W5Co (Cmmm) (at 5 GPa) was studied in MACE-MPA-0 (machine-learned potential), where its volume equals 15.0 Å³/atom.

B2AsSb (P-4m2, no. 115) ((001) biaxial strain, ε = +2%) was studied in LDA, where its volume equals 15.9 Å³/atom.

Within PBE, NaNbO3 (sodium niobium oxide) (Pm-3m, no. 221) is found to have a volume of 12.6 Å³/atom. As measured, it has a volume of 12.24 Å³/atom (diffraction).

Nb2O5 (niobia) (I4/mmm, no. 139) was studied in r2SCAN+rVV10, where its volume equals 18.8 Å³/atom. In the lab, Nb2O5 (C2/c) shows a volume of 11.91 Å³/atom (diffraction).

Within MACE-MPA-0 (machine-learned potential), La2CoAlO6 (P4/mmm, no. 123) ((100) biaxial strain, ε = +2%) is found to have a volume of 11.6 Å³/atom.

Hf4ZrN5 (R-3m, no. 166) was studied in PET-MAD-S 1.6 (machine-learned potential), where its volume equals 11.7 Å³/atom.

MoNbN2 (P4/mmm, no. 123) was studied in PBEsol, where its volume equals 10.2 Å³/atom.

Within MACE-MPA-0 (machine-learned potential), SrSc2PbO6 (P4/mmm, no. 123) is found to have a volume of 14.1 Å³/atom.

B3NPAs (P3m1, no. 156) was studied in RPBE, where its volume equals 10.9 Å³/atom.

Within SevenNet-l3i5 (machine-learned potential), Cd2STe (R3m, no. 160) is found to have a volume of 31.0 Å³/atom.

Within PBE, pre-perovskite lead titanium oxide ((110) biaxial strain, ε = -2.25%) is found to have a volume of 14.9 Å³/atom. In experiments on unstrained PbTiO3 (I4/m), the volume is 14.65 Å³/atom (293 K, diffraction).

ZnHgSSe (R3m, no. 160) ([11-20] axis strained uniaxially by +1%) was studied in MACE-MPA-0 (machine-learned potential), where its volume equals 25.4 Å³/atom.

Within PBE, LaTiTaO6 (Pna2_1, no. 33) ((001) biaxial strain, ε = -2.25%) is found to have a volume of 12.5 Å³/atom.

MgCaO2 (R-3m, no. 166) ((11-20) biaxial strain, ε = +2%) was studied in CHGNet 0.3.0 (machine-learned potential), where its volume equals 12.1 Å³/atom.

WMoS3Te (P3m1, no. 156) was studied in PBE+D3(BJ), where its volume equals 18.9 Å³/atom.

Within LDA, Sn5C4Ge (R3m, no. 160) is found to have a volume of 18.0 Å³/atom.

YGa2 (P6/mmm, no. 191) was studied in PET-OMAD-S (machine-learned potential), where its volume equals 20.2 Å³/atom. In the lab, it shows a volume of 21.10 Å³/atom (diffraction).

Ba2FeMoO6 (barium ferromolybdate) (I4/mmm, no. 139) was studied in PBEsol, where its volume equals 13.0 Å³/atom. Experimentally, Ba2FeMoO6 (Fm-3m) has a volume of 13.13 Å³/atom (diffraction).

Within WC, AlSb (aluminium antimonide) (I-4m2, no. 119) is found to have a volume of 22.8 Å³/atom. Measurements on AlSb (F-43m) find a volume of 28.86 Å³/atom (diffraction).

PtTl4 (Im-3m, no. 229) was studied in LAK, where its volume equals 34.8 Å³/atom.

InBe4Au3 (R3, no. 146) was studied in r²SCAN, where its volume equals 13.6 Å³/atom.

Within SevenNet-l3i5 (machine-learned potential), MnFe2O4 (Mn ferrite) (Fd-3m, no. 227) is found to have a volume of 11.6 Å³/atom. Experiment gives MnFe2O4 (Fd-3m) a volume of 10.96 Å³/atom (diffraction).

Within PBE, Ta2MoVC4 (C2/m, no. 12) ((001) biaxial strain, ε = +1%) is found to have a volume of 10.6 Å³/atom.

Within MACE-MPA-0 (machine-learned potential), PbSiO3 (lead(II) metasilicate) (R32, no. 155) is found to have a volume of 11.9 Å³/atom. Experiment gives PbSiO3 (P2/c) a volume of 14.93 Å³/atom (diffraction).

TaNbN2 (P-6, no. 174) ((0001) biaxial strain, ε = -1%) was studied in PBEsol, where its volume equals 11.1 Å³/atom.

Within MACE-MPA-0 (machine-learned potential), SrMnSi2 (I4/mmm, no. 139) (2 GPa) is found to have a volume of 20.1 Å³/atom.

Within SevenNet-0 (machine-learned potential), Pb2SeSO6 (Pm, no. 6) ((010) biaxial strain, ε = +2%) is found to have a volume of 16.6 Å³/atom.

Within MACE-MPA-0 (machine-learned potential), Ti3Co2Ni2Si5 (Pmm2, no. 25) ((001) biaxial strain, ε = +2%) is found to have a volume of 14.4 Å³/atom.

clausthalite (lead(II) selenide) ([111] axis strained uniaxially by -2%) was studied in LDA, where its volume equals 26.9 Å³/atom. When unstrained PbSe (Fm-3m) is measured, the volume is 28.67 Å³/atom (298 K, diffraction).

BaTiO3 (C2221) was studied in PET-OMAD-S+D3(BJ) (machine-learned potential), where its volume equals 12.7 Å³/atom. Measurements on BaTiO3 (R3m) find a volume of 12.83 Å³/atom (diffraction).

Co3NiSi8 (R-3m) (at 5 GPa) was studied in PW91, where its volume equals 12.6 Å³/atom.

Within MACE-MPA-0 (machine-learned potential), Zr2FeBiTe2 (P-4m2, no. 115) is found to have a volume of 23.0 Å³/atom.